crystal  symmetry  case  theory  remark  result  observed
CsRbO  R3m  -  r2SCAN+rVV10  -  volume 29.4 Å³/atom  -
orthorhombic HgBrCl  Cmc21  -  r2SCAN+rVV10  -  highest vibration at Γ, without the longitudinal shift 300 cm⁻¹; strongest Raman line between 120 and 400 cm⁻¹ 198 cm⁻¹; scattering efficiency of the strongest Raman line between 120 and 400 cm⁻¹ 938.2 10⁻⁹ per cm and steradian; scattering efficiency of all the Raman lines between 120 and 400 cm⁻¹, longitudinal ones aside 1351.7 10⁻⁹ per cm and steradian; share of the strongest Raman line between 120 and 400 cm⁻¹ in the spectrum's area 30 %  -
cubic Mg2PdSb  Fm-3m  wavelength: 633, thickness: 10  DFT-PBEsol  -  chroma C* 4; share of sunlight that a flat surface absorbs 30 %; transmittance of daylight through a film 10 nm thick 22 %; width of the hyperbolic range of photon energy 0.00 eV; contrast of the reflectance between polarisations at 633 nm 0 points  -
tetragonal Lu2NiPd  P4/mmm  -  linear response in PBEsol  -  electron-phonon coupling λ 0.30  -
rhombohedral ordered Hf0.75Zr0.25OSe  R3  -  DFT-HSE06  -  calculated band gap 3.09 eV  -
monoclinic KH4ClF4  C2  -  r2SCAN+rVV10  -  calculated band gap 6.59 eV  -
trigonal Li5BCH2  P-3m1  -  DFT-r2SCAN  -  net moment 0.00 μB/atom  -
orthorhombic LaPS  Pnma  -  DFT-r2SCAN  -  net moment 0.00 μB/atom  -
orthorhombic HfCoSi  Pnma  -  DFT-r2SCAN  -  largest atomic moment 0.80 μB; magnetisation 0.22 T; size of the spin polarisation at Fermi level 16 %; lead of parallel spins over the best other order 17 meV per magnetic atom  -
orthorhombic NaBiMgO4  Imma  -  DFT-r2SCAN  -  net moment 0.00 μB/atom  -
PoO2  P-3m1  -  r2SCAN+D4  -  energy of formation -0.78 eV/atom  PoO2 (Fm-3m): formation enthalpy = -60 kcal/mol (298 K)
triclinic ScPSO7  P1  -  DFT-r2SCAN  -  calculated band gap 5.19 eV  -
half-Heusler ZrCoBi  -  -  DFT-HSE06  -  calculated least direct gap 2.31 eV  -
NaB2P2  P-3m1  -  DFT-r2SCAN  -  volume 13.8 Å³/atom  -
Sr2PdSiC6  R3m  wavelength: 800, thickness: 10  DFT-PBEsol  -  chroma C* 22; share of sunlight that a flat surface absorbs 43 %; transmittance of daylight through a film 10 nm thick 61 %; width of the hyperbolic range of photon energy 0.83 eV; contrast of the reflectance between polarisations at 800 nm 49 points  -
half-Heusler ZrNiGe  F-43m  temperature: 300  Boltzmann equation in PET-OMat, on a structure that the potential relaxed and DFT didn't  -  share of the lattice thermal conductivity that is tunnelling between modes at 300 K by the Boltzmann equation in a learned potential 0.0 %; share of the heat-carrying phonons' scattering that is by four-phonon collisions at 300 K by the Boltzmann equation in a learned potential 6 %; free path beyond which half of the heat is carried at 300 K by the Boltzmann equation in a learned potential 41.6 nm  -
LaYO2Te  P4/nmm  -  r2SCAN+rVV10  -  density 6.27 g/cm³; energy above competing phases 16 meV/atom; cohesive energy 6.66 eV/atom  -
rhombohedral TlSbSe2  R3m  -  DFT-r2SCAN  -  energy above competing phases 24 meV/atom  -
rhombohedral AlGeSe  R-3m  -  DFT-r2SCAN  -  energy of formation -0.59 eV/atom  -
cubic Ba2CaWO6  Fm-3m  -  DFT-r2SCAN  -  hole mass in the heaviest direction 2.52 mₑ; holes' distance to the next band at their edge 0.00 eV; electrons' least distance to the next band, among the states near their edge 0.89 eV; holes' least distance to the next band, among the states near their edge 0.00 eV; distance from the electrons' edge to the other spin's 0.00 eV; distance from the holes' edge to the other spin's 0.00 eV  -
hexagonal LuPdAs  P-62m  -  DFT-r2SCAN  -  width of the hyperbolic range of photon energy 0.10 eV; chroma C* 3; lightness L* 72; redness a* 3; yellowness b* 1; share of sunlight that a flat surface absorbs 56 %  -
CsLi2PS4  I-42m  temperature: 300  Boltzmann equation in PET-MAD, on a structure that the potential relaxed and DFT didn't  -  share of the lattice thermal conductivity that is tunnelling between modes at 300 K by the Boltzmann equation in a learned potential 16 %; share of the heat-carrying phonons' scattering that is by four-phonon collisions at 300 K by the Boltzmann equation in a learned potential 11 %; free path beyond which half of the heat is carried at 300 K by the Boltzmann equation in a learned potential 8.3 nm  -
monoclinic CaCo2O4  P2/m  temperature: 300  Boltzmann equation in PET-MAD, on a structure that the potential relaxed and DFT didn't  -  mean lattice thermal conductivity at 300 K by the Boltzmann equation in a learned potential 22.10 W/(m K); lattice thermal conductivity in its best direction at 300 K by the Boltzmann equation in a learned potential 30.70 W/(m K); lattice thermal conductivity in its worst direction at 300 K by the Boltzmann equation in a learned potential 10 W/(m K); ratio of the best direction's lattice thermal conductivity to the worst's at 300 K by the Boltzmann equation in a learned potential 3.07; mean lattice thermal conductivity with one isotope of each element at 300 K by the Boltzmann equation in a learned potential 22.32 W/(m K); mean width of the phonons, as a share of their frequency, at 300 K by the Boltzmann equation in a learned potential 1.0 %  -
orthorhombic SiAsH  Pnma  -  HSE06+D3  -  volume 16.2 Å³/atom  -
matlockite-type CaHBr  -  -  DFT-HSE06  -  calculated band gap 5.22 eV  -
gamma-PdCl2  P21/c  temperature: 600, doping: 21  a constant relaxation time in r2SCAN with spin-orbit coupling  -  Seebeck coefficient with 10²¹ electrons per cm³ at 600 K from the bands alone -85 μV/K; Seebeck coefficient with 10²¹ holes per cm³ at 600 K from the bands alone 154 μV/K  -
hexagonal Hf2FeTe  P63/mmc  -  DFT-r2SCAN  the magnetic order is undecided  largest atomic moment 1.90 μB; magnetisation 0.00 T; size of the spin polarisation at Fermi level 0.0 %; lead of parallel spins over the best other order -1.6 meV per magnetic atom  -
NaAlSi  P4/nmm  -  DFT-r2SCAN  -  volume 20.6 Å³/atom  volume = 21.03 Å³/atom (diffraction)
tetragonal Li2CuAl2  I41/amd  -  DFT-PBEsol  -  calculated band gap 0.00 eV  -
orthorhombic I2O5  Pbcn  -  DFT-r2SCAN  -  electronic permittivity 4.66  -
rhombohedral NaRuBr3  R-3  -  r2SCAN+rVV10  -  volume 24.3 Å³/atom  -
hexagonal La2O2S  -  -  derived from G₀W₀@r2SCAN  -  calculated band gap by G0W0 4.70 eV  -